PBEsol predicts that the neutral point defect Pt(Zn) in PtZnGa2Al2 [R3m] (24 atoms per supercell) has a mean radial shift ⟨Δr⟩ of the defect's first neighbours (negative if inward) of -0.033 angstrom and a maximum change in position of a host atom of 0.057 angstrom.
PBEsol predicts that HfTi2Co3Ge2Si [Pm] has a calculated density of 8.523 g/cm³, a mean nearest-neighbour distance of 2.416 angstrom, a cell parameter a of 6.058 angstrom, a cell parameter along the b axis of 3.767 angstrom, a c of 6.126 angstrom and an angle β between the conventional lattice vectors a and c of 119.5 degrees.
PBEsol predicts that a (110)-oriented surface of L21 MnNi2Sb (t_film = 4.2 Å) has a mean nearest-neighbour distance of 2.487 angstrom, a film thickness (nucleus to nucleus) of 2.560 angstrom and a closest atom–atom distance of 2.459 angstrom.
r²SCAN gives TaNb4VN6 [Amm2] an E_f of -1.31 eV atom⁻¹.
SevenNet-l3i5 (machine-learned potential) gives the (010) surface of ZrGe2SiO8 [Cmmm] (9.6 Å film) an E_surf of 0.83 J/m2.
PBE predicts that the point defect Ga(Ti) in Ba2ZrTiO6 [Amm2] (1 out of 4) has a theoretical largest spacing between adjacent energy levels near the Fermi level of 2.963 eV and a theoretical energy gap between occupied and unoccupied states of 0.000 eV. In experiments on undoped Ba2ZrTiO6 (alloy, Pm-3m), the band gap is 3.3 eV (diffuse reflectance).
LDA predicts that the point defect S(Te) (site 3 of 3) in a sheet of ordered Sb2Se1.5Te1.5 (1 out of 6) has a substitution energy E_sub of -0.18 eV.
PBEsol gives a (10-10)-oriented surface of ZrN [P6_3/mmc] (t_film = 11.0 Å) an E_surf of 1.76 J/m2.
r²SCAN gives a nanosheet of W2MoTeS2Se3 a theoretical band gap of 1.59 eV.
PBE gives ordered PbS0.4Se0.6 [C2/m] an E_f of -0.56 eV atom⁻¹.
PBEsol predicts that a (11-20)-oriented surface of NaInSe2 [R-3m] (t_film = 5.9 Å) has a theoretical band gap of 0.96 eV.
optB86b-vdW predicts that a (110)-oriented surface of LiIn [Pm-3m] (t_film = 9.4 Å) (remark: doubtful: it includes the strain energy of another functional's geometry) has an E_surf of 0.56 J/m2.